{"compound": "MnO", "space_group": "I-4m2", "method": "r2SCAN+U", "magnetization M [Bohr magnetons per atom]": 0.0}
{"compound": "Be3N2", "space_group": "R-3m", "method": "r²SCAN", "calculated band gap [eV]": 2.9, "observed": "Be3N2 (Ia-3): band gap = 3.8 eV (film, ellipsometry)"}
{"compound": "CaLa2ZrSe6", "space_group": "C2/m", "method": "r²SCAN", "cell volume per atom [A^3/atom]": 27}
{"compound": "LaMnThOsO7", "space_group": "Imm2", "system": "(110) surface", "method": "r2SCAN+U", "remark": "may be polar", "surface energy per unit area [J/m²]": 1.0}
{"compound": "GeMo2N4", "space_group": "Cm", "method": "r²SCAN", "density [g cm⁻³]": 6.80, "decomposition energy (negative if stable) [meV atom⁻¹]": 23, "cohesive energy [eV atom⁻¹]": 5.30, "total DOS at the Fermi energy [per eV per atom]": 0.09}
{"compound": "GeRuSiO6", "space_group": "P21", "method": "r²SCAN", "cell volume per atom [A^3/atom]": 12}
{"compound": "Be2AlO2N", "space_group": "R3m", "method": "r²SCAN", "formation energy per atom [eV atom⁻¹]": -2.4}
{"compound": "Sc4N", "space_group": "R-3m", "method": "r²SCAN", "remark": "the magnetic order is undecided", "magnetization M [Bohr magnetons per atom]": 0.3}
{"compound": "K2SeI6", "space_group": "P21/c", "method": "r2SCAN+rVV10", "density [g cm⁻³]": 4.38, "decomposition energy (negative if stable) [meV atom⁻¹]": 20, "cohesive energy [eV atom⁻¹]": 2.22}
{"compound": "TaVC2", "space_group": "R-3m", "method": "r²SCAN", "formation energy per atom [eV atom⁻¹]": -0.6}
{"compound": "Si2N3H", "space_group": "P63/m", "method": "HSE", "calculated band gap [eV]": 3.7}
{"compound": "LiAlSiO4·H2O", "space_group": "Pna21", "method": "r2SCAN+rVV10", "cell volume per atom [A^3/atom]": 10, "observed": "volume = 10.55 Å³/atom (diffraction)"}
{"compound": "MoGe3P5", "space_group": "P-1", "method": "r²SCAN", "calculated band gap [eV]": 0.0}
{"compound": "Mg2MnRuN4", "space_group": "P2/m", "method": "r²SCAN", "density [g cm⁻³]": 5.70, "decomposition energy (negative if stable) [meV atom⁻¹]": 67, "cohesive energy [eV atom⁻¹]": 4.57, "total DOS at the Fermi energy [per eV per atom]": 0.18}
{"compound": "ReMnGe2", "space_group": "Pmc21", "method": "r²SCAN", "density [g cm⁻³]": 10.50, "decomposition energy (negative if stable) [meV atom⁻¹]": 86, "cohesive energy [eV atom⁻¹]": 4.62, "total DOS at the Fermi energy [per eV per atom]": 0.55}
{"compound": "InRuO3", "space_group": "R32", "method": "r²SCAN", "formation energy per atom [eV atom⁻¹]": -1.3}